Simulation summary

Ca2BiVO6 [I4/m]; PBE; heat of formation -2.23 eV atom⁻¹
α-CsPbI3 [Pm-3m]; PBE+D3; heat of formation -1.31 eV atom⁻¹ [experiment: CsPbI3 (Pnma): formation enthalpy = -538.9 kJ/mol (solution calorimetry in DMSO)]
CrNiTe2 [P-3m1]; r2SCAN (remark: doubtful: it includes the strain energy of another functional's geometry); heat of formation -0.20 eV atom⁻¹
HfTiN2 [R3m]; r2SCAN; heat of formation -1.67 eV atom⁻¹
Bi5SbTe6 [P3m1]; RPBE+D3 (remark: doubtful: it includes the strain energy of another functional's geometry); heat of formation -0.19 eV atom⁻¹
Hg3S2Se [Cm]; PBEsol+D3(BJ) (remark: doubtful: it includes the strain energy of another functional's geometry); heat of formation -0.21 eV atom⁻¹
TaNb3N4 [C2], C2 atomic arrangement with 44% mixed pairs; PBE (remark: doubtful: it includes the strain energy of another functional's geometry); heat of formation -1.16 eV atom⁻¹
LiMnOF3 [P21]; PBE+U; heat of formation -2.56 eV atom⁻¹
InLiO [P4/mmm]; PBEsol; heat of formation -1.15 eV atom⁻¹
MnFe2Al [I4/mmm]; PET-OMat-S (machine-learned potential); heat of formation -0.21 eV atom⁻¹
Gd2TiN3 [Immm]; SevenNet-0 (machine-learned potential); heat of formation -1.51 eV atom⁻¹
NaZnHCl2 [Pmmm]; LDA (remark: doubtful: it includes the strain energy of another functional's geometry); heat of formation -1.11 eV atom⁻¹
Y2TaNbO8 [P2]; PBE; heat of formation -3.25 eV atom⁻¹
PbGe3 [P-4m2]; LAK; heat of formation 0.17 eV atom⁻¹
BaSrZr2O6 [Pmm2]; LDA; heat of formation -3.68 eV atom⁻¹
YAl3N4 [Cmmm]; r2SCAN; heat of formation -1.31 eV atom⁻¹
CaGeCl4 [P4/nmm]; LDA (remark: doubtful: it includes the strain energy of another functional's geometry); heat of formation -1.61 eV atom⁻¹
W2In2GaC [Amm2]; PBEsol; heat of formation 0.42 eV atom⁻¹
MgCu3O4 [Cm]; PBE; heat of formation -0.95 eV atom⁻¹
ScV3As5 [P-62m]; r2SCAN (remark: doubtful: it includes the strain energy of another functional's geometry); heat of formation -0.16 eV atom⁻¹
BaSrRuTiO6 [P42/mmc]; MACE-MPA-0 (machine-learned potential); heat of formation -2.58 eV atom⁻¹
HfMoPt8 [P-1]; vdW-DF; heat of formation -0.51 eV atom⁻¹
SmLaRh2Pt2 [Imm2]; PBEsol; heat of formation -0.86 eV atom⁻¹
Mg2Co3Ni3C2 [Pmmm]; LDA; heat of formation -0.19 eV atom⁻¹